Calculated properties

Al2GaN3 in P3m1 by DFT-PBEsol => a-axis lattice constant 3.124 Å, cell parameter along the c axis 7.650 Å, ρ_calc 4.256 g/cc, avg. NN distance rNN 1.901 Å
vacancy-ordered double perovskite Cs2TeCl6 in Fm-3m by DFT-r2SCAN => a-axis lattice constant 10.55 Å, ρ_calc 3.424 g/cc, avg. NN distance rNN 2.816 Å; vs observed: a = 10.47 Å (K2PtCl6 type (J1_1)), density = 3.51 g/cm³ (cubic)
GaBAs2 in P-4m2 by DFT-PBEsol => a-axis lattice constant 3.655 Å, cell parameter along the c axis 5.383 Å, ρ_calc 5.318 g/cc, avg. NN distance rNN 2.214 Å, distance from boron to the closest atom in its first coordination shell 2.151 Å, distance from B to its farthest first-shell neighbor 2.151 Å
BN in P-6m2, at 3 GPa by rev-vdW-DF2 => a-axis lattice constant 2.506 Å, cell parameter along the c axis 6.134 Å, ρ_calc 2.471 g/cc, avg. NN distance rNN 1.447 Å, distance from nitrogen to the closest atom in its first coordination shell 1.447 Å, distance from N to its farthest first-shell neighbor 1.447 Å; vs observed: BN (zincblende, F-43m) at ambient pressure: density = 3.45 g/cm³ (298 K); BN (α-BN, graphite type, P-6m2) at ambient pressure: a = 2.504, c = 6.674 Å
A15 SnNb3 by DFT-PBEsol => a-axis lattice constant 5.255 Å, ρ_calc 9.094 g/cc, avg. NN distance rNN 2.705 Å, Sn–neighbour distance averaged over the 12 closest atoms 2.938 Å; vs observed: a = 5.289 Å (A15, stoichiometric composition), density = 8.92 g/cm³
rock-salt CaS in Fm-3m, at 3 GPa by DFT-PBEsol => a-axis lattice constant 5.556 Å, ρ_calc 2.794 g/cc, avg. NN distance rNN 2.778 Å, distance from calcium to the closest atom in its first coordination shell 2.778 Å, distance from Ca to its farthest first-shell neighbor 2.778 Å, volume change -4.346 %; vs observed: CaS (Fm-3m) at ambient pressure: density = 2.56 g/cm³ (296.75 K); CaS (cubic, Fm-3m) at ambient pressure: a = 5.69 Å
CrB-type NbB in Cmcm, uniaxial strain ε = +1% along [010] by DFT-PBEsol => a-axis lattice constant 3.269 Å, unit cell dimension b 8.777 Å, cell parameter along the c axis 3.148 Å, ρ_calc 7.627 g/cc, avg. NN distance rNN 2.134 Å, distance from boron to the closest atom in its first coordination shell 1.874 Å; vs observed: NbB (Cmcm): a = 3.296, b = 8.722, c = 3.165 Å (polycrystal, 295 K, powder X-ray diffraction, on the paper's own axes); unstrained NbB (δ, CrB type, Cmcm): density = 7570 kg/m³, or 7.57 g/cm³
CdAs2O6 in P-31m, uniaxial strain ε = +1.5% along [0001] by DFT-PBEsol => a-axis lattice constant 4.869 Å, cell parameter along the c axis 4.962 Å, ρ_calc 5.840 g/cc, avg. NN distance rNN 1.904 Å, distance from arsenic to the closest atom in its first coordination shell 1.851 Å, distance from As to its farthest first-shell neighbor 1.851 Å; vs observed: unstrained CdAs2O6 (P-31m): a = 4.827, c = 4.866 Å (293 K, diffraction)
ordered In0.5Al0.5N in P3m1, biaxial ε∥ = -1.6%, (0001) plane by DFT-PBEsol => a-axis lattice constant 3.254 Å, cell parameter along the c axis 5.504 Å, ρ_calc 5.587 g/cc, avg. NN distance rNN 1.943 Å, distance from indium to the closest atom in its first coordination shell 2.086 Å, distance from In to its farthest first-shell neighbor 2.170 Å
rock-salt CaSe in Fm-3m, P = 2 GPa by DFT-PBEsol => a-axis lattice constant 5.806 Å, ρ_calc 4.040 g/cc, avg. NN distance rNN 2.903 Å, distance from calcium to the closest atom in its first coordination shell 2.903 Å, distance from Ca to its farthest first-shell neighbor 2.903 Å, volume change -3.509 %; vs observed: CaSe (Fm-3m) at ambient pressure: a = 5.932 Å (powder, X-ray diffraction), density = 3.82 g/cm³
α-GaCuO2, biaxial ε∥ = -1.2%, (0001) plane by DFT-PBEsol => a-axis lattice constant 2.938 Å, cell parameter along the c axis 17.23 Å, ρ_calc 6.391 g/cc, avg. NN distance rNN 1.880 Å, distance from gallium to the closest atom in its first coordination shell 1.982 Å, distance from Ga to its farthest first-shell neighbor 1.982 Å; vs observed: unstrained GaCuO2 (R-3m): density = 6.034 g/cm³ (X-ray); unstrained GaCuO2 (delafossite, R-3m): a = 2.98, c = 17.1 Å
SiC in P3m1, biaxial ε∥ = -1.5%, (0001) plane by DFT-PBEsol => a-axis lattice constant 3.035 Å, cell parameter along the c axis 7.858 Å, ρ_calc 3.187 g/cc, avg. NN distance rNN 1.781 Å, distance from carbon to the closest atom in its first coordination shell 1.598 Å, distance from C to its farthest first-shell neighbor 1.882 Å; vs observed: unstrained SiC (6H, P63mc): density = 3.21 g/cm³ (calculated from cell, X-ray)
rock-salt BaSe in Fm-3m by DFT-PBEsol => a-axis lattice constant 6.559 Å, ρ_calc 5.092 g/cc, avg. NN distance rNN 3.279 Å, Se–neighbour distance averaged over the 6 closest atoms 3.279 Å; vs observed: a = 6.6 Å (cubic, 298 K), density = 5.02 g/cm³ (cubic, 298 K)
zinc-blende BeSe by DFT-PBEsol => a-axis lattice constant 5.123 Å, ρ_calc 4.345 g/cc, avg. NN distance rNN 2.219 Å; vs observed: a = 5.14 Å (cF8), density = 4.315 g/cm³ (sphalerite)
B2 PtSc by DFT-PBEsol => a-axis lattice constant 3.261 Å, ρ_calc 11.49 g/cc, avg. NN distance rNN 2.824 Å; vs observed: a = 3.268 Å (CsCl type)
Ta2Si in I4/mcm, at 4 GPa by DFT-PBEsol => a-axis lattice constant 6.104 Å, cell parameter along the c axis 5.009 Å, ρ_calc 13.88 g/cc, avg. NN distance rNN 2.572 Å, distance from tantalum to the closest atom in its first coordination shell 2.606 Å, distance from Ta to its farthest first-shell neighbor 3.232 Å; vs observed: Ta2Si (Al2Cu type, tetragonal, I4/mcm) at ambient pressure: a = 6.157, c = 5.039 Å; Ta2Si (C16, I4/mcm) at ambient pressure: density = 13.5 g/cm³ (calculated from lattice constants)
C15 BiAu2, P = 2 GPa by DFT-PBEsol => a-axis lattice constant 7.902 Å, ρ_calc 16.23 g/cc, avg. NN distance rNN 2.954 Å, distance from gold to the closest atom in its first coordination shell 2.794 Å, distance from Au to its farthest first-shell neighbor 2.794 Å, volume change -1.521 %; vs observed: BiAu2 (C15 (MgCu2 type), Fd-3m) at ambient pressure: a = 7.942 Å; BiAu2 (Cu2Mg type, Fd-3m) at ambient pressure: density = 15.7 g/cm³ (X-ray density)
ThCr2Si2-type LaCo2Si2 in I4/mmm by DFT-PBEsol => a-axis lattice constant 3.929 Å, cell parameter along the c axis 10.08 Å, ρ_calc 6.677 g/cc, avg. NN distance rNN 2.436 Å; vs observed: a = 4.018, c = 10.08 Å (diffraction)
beta-Sn, biaxial ε∥ = -1%, (001) plane by DFT-PBEsol => a-axis lattice constant 5.770 Å, cell parameter along the c axis 3.182 Å, ρ_calc 7.444 g/cc, avg. NN distance rNN 2.993 Å, distance from tin to the closest atom in its first coordination shell 2.993 Å, distance from Sn to its farthest first-shell neighbor 3.182 Å; vs observed: unstrained Sn (white, tetragonal, I41/amd): density = 7.31 g/cm³ (298 K); unstrained Sn (β, I41/amd): a = 5.83, c = 3.18 Å
nickeline (NiAs), P = 8 GPa by DFT-PBEsol => a-axis lattice constant 3.545 Å, cell parameter along the c axis 4.873 Å, ρ_calc 8.367 g/cc, avg. NN distance rNN 2.382 Å, distance from arsenic to the closest atom in its first coordination shell 2.382 Å, distance from As to its farthest first-shell neighbor 2.382 Å; vs observed: NiAs (NiAs type, P63/mmc) at ambient pressure: a = 3.61, c = 5.02 Å; NiAs (hexagonal, P63/mmc) at ambient pressure: density = 7.57 g/cm³
BaHgO2 in R-3m by DFT-r2SCAN => a-axis lattice constant 4.122 Å, cell parameter along the c axis 19.50 Å, ρ_calc 6.420 g/cc, avg. NN distance rNN 2.161 Å, distance from oxygen to the closest atom in its first coordination shell 1.983 Å, distance from O to its farthest first-shell neighbor 1.983 Å; vs observed: a = 4.099, c = 19.355 Å (powder, diffraction)
RuNbSb half-Heusler by DFT-PBEsol => a-axis lattice constant 6.122 Å, ρ_calc 9.140 g/cc, avg. NN distance rNN 2.651 Å, Nb–neighbour distance averaged over the 4 closest atoms 2.651 Å; vs observed: a = 6.137 Å (experimental value quoted from Evers et al.)
CsAu in Pm-3m, at 3 GPa by DFT-PBEsol => a-axis lattice constant 3.965 Å, ρ_calc 8.788 g/cc, avg. NN distance rNN 3.434 Å, distance from cesium to the closest atom in its first coordination shell 3.434 Å, distance from Cs to its farthest first-shell neighbor 3.434 Å, volume change -12.78 %; vs observed: CsAu (CsCl type, Pm-3m) at ambient pressure: a = 4.263 Å, density = 7.065 g/cm³
antifluorite K2Se, P = 4 GPa by DFT-PBEsol => a-axis lattice constant 7.199 Å, ρ_calc 2.799 g/cc, avg. NN distance rNN 3.117 Å, distance from potassium to the closest atom in its first coordination shell 3.117 Å, distance from K to its farthest first-shell neighbor 3.117 Å, volume change -14.51 %; vs observed: K2Se (antifluorite, Fm-3m) at ambient pressure: a = 7.692 Å; K2Se (cubic, Fm-3m) at ambient pressure: density = 2.29 g/cm³ (298 K)
AlB2-type YB2, P = 12 GPa by DFT-PBEsol => a-axis lattice constant 3.206 Å, cell parameter along the c axis 3.747 Å, ρ_calc 5.502 g/cc, avg. NN distance rNN 2.112 Å, distance from boron to the closest atom in its first coordination shell 1.851 Å, distance from B to its farthest first-shell neighbor 1.851 Å; vs observed: YB2 (AlB2 type, P6/mmm) at ambient pressure: density = 5.07 g/cm³ (X-ray density); YB2 (P6/mmm) at ambient pressure: a = 3.304, c = 3.846 Å (diffraction)
Ni2Lu Laves phase by DFT-PBEsol => a-axis lattice constant 6.965 Å, ρ_calc 11.50 g/cc, avg. NN distance rNN 2.604 Å; vs observed: a = 7.085 Å (C15 Cu2Mg type)
MgNaSb in P4/nmm by DFT-PBEsol => a-axis lattice constant 4.608 Å, cell parameter along the c axis 7.636 Å, ρ_calc 3.462 g/cc, avg. NN distance rNN 2.981 Å, Na–neighbour distance averaged over the 13 closest atoms 3.596 Å; vs observed: a = 4.653 Å
B3N2As in I-4m2, -0.8% biaxial strain in the (001) plane by DFT-PBEsol => a-axis lattice constant 2.808 Å, cell parameter along the c axis 12.18 Å, ρ_calc 4.683 g/cc, avg. NN distance rNN 1.690 Å, distance from arsenic to the closest atom in its first coordination shell 1.947 Å, distance from As to its farthest first-shell neighbor 1.947 Å
rock-salt BaS in Fm-3m, P = 6 GPa by DFT-PBEsol => a-axis lattice constant 6.128 Å, ρ_calc 4.888 g/cc, avg. NN distance rNN 3.064 Å, distance from sulfur to the closest atom in its first coordination shell 3.064 Å, distance from S to its farthest first-shell neighbor 3.064 Å, volume change -9.730 %; vs observed: BaS (cubic, Fm-3m) at ambient pressure: density = 4.3 g/cm³ (293 K); BaS (face-centered cubic, Fm-3m) at ambient pressure: a = 6.37 Å
Ag, P = 1.5 GPa by DFT-PBEsol => a-axis lattice constant 4.036 Å, ρ_calc 10.90 g/cc, avg. NN distance rNN 2.854 Å, distance from silver to the closest atom in its first coordination shell 2.854 Å, distance from Ag to its farthest first-shell neighbor 2.854 Å, volume change -1.206 %; vs observed: Ag (Fm-3m) at ambient pressure: density = 10490 kg/m³ (>99% pure); Ag (fcc, Fm-3m) at ambient pressure: a = 4.09 Å (300 K, derived from recommended density)
ordered Ga0.5Al0.5As in P3m1 by DFT-PBEsol => a-axis lattice constant 4.001 Å, cell parameter along the c axis 6.585 Å, ρ_calc 4.485 g/cc, avg. NN distance rNN 2.454 Å
Cu, P = 12 GPa by DFT-PBEsol => a-axis lattice constant 3.491 Å, ρ_calc 9.922 g/cc, avg. NN distance rNN 2.468 Å, distance from copper to the closest atom in its first coordination shell 2.468 Å, distance from Cu to its farthest first-shell neighbor 2.468 Å, volume change -5.935 %; vs observed: Cu (cubic, Fm-3m) at ambient pressure: a = 3.61 Å; Cu (fcc, Fm-3m) at ambient pressure: density = 8.9 g/cm³ (298 K)